Computed values

WFe2Ni (P4/mmm), +1.6% biaxial strain in the (001) plane by PBEsol (remark: doubtful: the k-mesh, or the interpolation on it, may be too coarse) -> E$_{MAE}$ (easy axis > 0) 0.064 meV atom⁻¹, uniaxial magnetocrystalline anisotropy constant K$_u$ (positive for easy axis) 0.888 MJ/m³
GaTi$_2$C MAX phase, (11$\bar{2}$0) in-plane biaxial strain of -3% by r2SCAN -> density of electronic states g(E) within roughly 0.2 eV on either side of the Fermi level 0.331 states/eV per atom, strain energy per atom 28.01 meV atom⁻¹, average of the two in-plane principal stresses (tension taken as positive) -11.35 GPa
C$_6$H$_{12}$Se$_2$ (P$\bar{1}$), under an applied pressure of 1 GPa by M08-HX -> calculated E$_g$^dir 5.263 eV
ordered SiS$_{0.5}$Se$_{1.5}$ (C2/m), C2/m-type order, 0% pairs of dissimilar atoms by PET-MAD-S 1.6+D3(BJ) (machine-learned potential) -> formation energy per atom -0.6 eV/atom
Ta$_2$O$_5$ (ditantalum pentoxide) (C2/m) by TPSS -> atomic volume 19 A^3/atom [experiment: Ta2O5 (Pmmm): volume 12.73 Å³/atom (diffraction)]
Pb4Mg2Se5Te (P-3m1), +2.4% biaxial strain in the (11-20) plane by r2SCAN -> direction-averaged hole mass m$_h$ (harmonic mean) 0.197 mₑ, strain energy per atom 8.608 meV atom⁻¹, average of the two in-plane principal stresses (tension taken as positive) 1.977 GPa
Hg$_3$PI$_3$ (Pm), using the Hg$_3$AsI$_3$ cell parameters by PBEsol -> direction-averaged hole mass m$_h$ (harmonic mean) 0.258 mₑ, Hill shear modulus 6.36 GPa, Hill-averaged Young's modulus 16.46 GPa, ν (Hill average) 0.293, speed of sound (longitudinal, polycrystalline) 1.817 km/s
NiTiY$_2$Si$_2$ (P$\bar{4}$m2) by PET-OMat-S (machine-learned potential) -> lowest Γ-point phonon frequency excluding acoustic modes (imaginary reported as negative) 110.2 1/cm
Rh$_5$Cr (Cmmm) by MACE-MPA-0 (machine-learned potential) (remark: without LO-TO splitting) -> top zone-centre optical mode 216 1/cm
PtSrBr$_6$ (R$\bar{3}$) by TPSS (remark: doubtful: it includes the strain energy of another functional's geometry) -> formation energy per atom -1.0 eV/atom
Co1 Ni1 Pt1 Si3 (#25) by LDA (remark: doubtful: it includes the strain energy of another functional's geometry) -> formation energy per atom -0.4 eV/atom
Y$_2$Ti$_6$N (P$\bar{3}$m1) by HSE06 (remark: doubtful: the average over energy may be far from the value at the Fermi level itself, and can even change the other way) -> density of electronic states g(E) within roughly 0.2 eV on either side of the Fermi level 0.632 states/eV per atom
Ag$_4$Co$_2$NbTa (P$\bar{4}$m2) by r2SCAN -> formation energy per atom 0.5 eV/atom
C10H20MgO12 (P-1), at 1.5 GPa by rVV10 -> CBM effective mass 1.95 mₑ
Zn$_6$NPBi$_2$ (Fm$\bar{3}$m) by r2SCAN -> formation energy per atom 0.3 eV/atom
SnHfPb$_2$O$_6$ (P4/mmm) by r2SCAN -> median optical excitation energy 6.700 eV